Simulation summary

CaIrIn2 (space group Cmcm) / r2SCAN meta-GGA / bulk elastic modulus 77 GPa
ScMo2O6 (space group P2_1, monoclinic) / r2SCAN+U / bulk elastic modulus 215 GPa
CsPrCdTe3 (space group Cmcm, orthorhombic) / r2SCAN+rVV10 / bulk elastic modulus 20 GPa
La2Co2GeSi (space group P4mm, tetragonal) / r2SCAN meta-GGA / bulk elastic modulus 57 GPa
ZrTiSbP (space group P-3m1, trigonal) / r2SCAN meta-GGA / bulk elastic modulus 120 GPa
ScZn3P3 (space group P6_3/mmc, hexagonal) / r2SCAN meta-GGA / bulk elastic modulus 87 GPa
NpSe3 (space group P2_1/m, monoclinic) / r2SCAN+rVV10 / bulk elastic modulus 32 GPa
Sr2MnO4 (space group P21/c) / r2SCAN+U / bulk elastic modulus 81 GPa; vs observed: Sr2MnO4 (layered perovskite, I4/mmm): bulk modulus 129 GPa (quoted from earlier high-pressure experiment)
Ba2HoReO6 (space group Fm-3m, cubic) / r2SCAN meta-GGA / bulk elastic modulus 158 GPa
ErWB4 (space group Pbam, orthorhombic) / r2SCAN meta-GGA / bulk elastic modulus 235 GPa
Fe2Ni3Pd2 (space group C2/m, monoclinic) / r2SCAN meta-GGA / bulk elastic modulus 189 GPa
Sc7NCl12 (space group R-3) / r2SCAN meta-GGA / bulk elastic modulus 34 GPa